Calculated properties

crystal  theory  volume [Å³ per atom]  experiment
aragonite-type lead carbonate  r2SCAN+rVV10  12.9  volume 13.54 Å³/atom (diffraction)